vdW-DF2 predicts that orthorhombic MnFe3Al2 in Cmmm (at a pressure of 6 GPa) has a magnetic moment per atom of 0.2 μB/atom.
DFT-PBEsol predicts that tetragonal FePt4Ni4 in I4/mmm (uniaxially strained by -0.8% along [100]) has a magnetic moment per atom of 0.8 μB/atom.
DFT-r2SCAN predicts that Zr2VAl3 in R-3m (spins alternating (10-10) planes) has a magnetic moment per atom of 0.0 μB/atom.
DFT-PBEsol gives tetragonal CoPt6In in P4/mmm (+1% (001) biaxial strain) (remark: not the ground state) a magnetic moment per atom of 0.4 μB/atom.
DFT-PBEsol gives FeCo3B2 in Fmm2 a magnetic moment per atom of 0.8 μB/atom.
OFR2 gives tetragonal Ni3Cd in I4/mmm a magnetic moment per atom of 0.3 μB/atom.
BEEF-vdW gives tetragonal GdZn2Ge2 in I4/mmm a magnetic moment per atom of 1.4 μB/atom.
r2SCAN+rVV10 predicts that CoNi2In3 in P-3m1 has a magnetic moment per atom of 0.3 μB/atom.
DFT-r2SCAN predicts that cubic MnCu2Ga in Fm-3m (relaxed from I4/mmm) has a magnetic moment per atom of 1.0 μB/atom.
LDA (VWN) gives cubic CrFe2Pd in Fm-3m (remark: not the ground state; doubtful) a magnetic moment per atom of 0.7 μB/atom.
DFT-HSE06 predicts that CrRh6Sn in P4/mmm has a magnetic moment per atom of 0.2 μB/atom.
DFT-r2SCAN gives orthorhombic CoNi5 in Cmmm a magnetic moment per atom of 0.9 μB/atom.
LAK predicts that hexagonal Co2Sn in P63/mmc has a magnetic moment per atom of 1.0 μB/atom. As measured, it has a saturation moment per atom of 0.2667 μB (polycrystal, 10 K, magnetometry).
PBEsol+SOC gives tetragonal ScFeGe in I4/mmm (ferromagnetic) a magnetic moment per atom of 0.1 μB/atom.
HISS predicts that CoPt7 in Fm-3m (+2% biaxial strain in the (001) plane) (remark: doubtful) has a magnetic moment per atom of 0.7 μB/atom.
DFT-PBEsol predicts that tetragonal FeMo in P4/nmm (remark: not the ground state) has a magnetic moment per atom of 1.0 μB/atom.
DFT-HSE06 gives monoclinic CsCr5Se8 in C2/m (at a pressure of 0.5 GPa) a magnetic moment per atom of 1.1 μB/atom.
BEEF-vdW gives trigonal Sc4TiMnPt6 in P-3m1 a magnetic moment per atom of 0.3 μB/atom.
r2SCAN-L predicts that B2 CoSi has a magnetic moment per atom of 0.4 μB/atom.
DFT (LDA) gives hexagonal Co5Al in P-62m (+2% (0001) biaxial strain) a magnetic moment per atom of 1.0 μB/atom.
DFT-PBEsol gives tetragonal LaCr2Si2 in I4/mmm (uniaxially strained by -0.8% along [110]) a magnetic moment per atom of 0.0 μB/atom.
PBEsol+SOC gives tetragonal BaVNiP2 in I-4m2 a magnetic moment per atom of 0.2 μB/atom.
MS-PBEl predicts that Mn6NiAl in Pm-3 has a magnetic moment per atom of 2.8 μB/atom.
TM gives trigonal VMo2Se4Te2 in P3m1 (constrained to the NbMo2Se4Te2 lattice) a magnetic moment per atom of 0.1 μB/atom.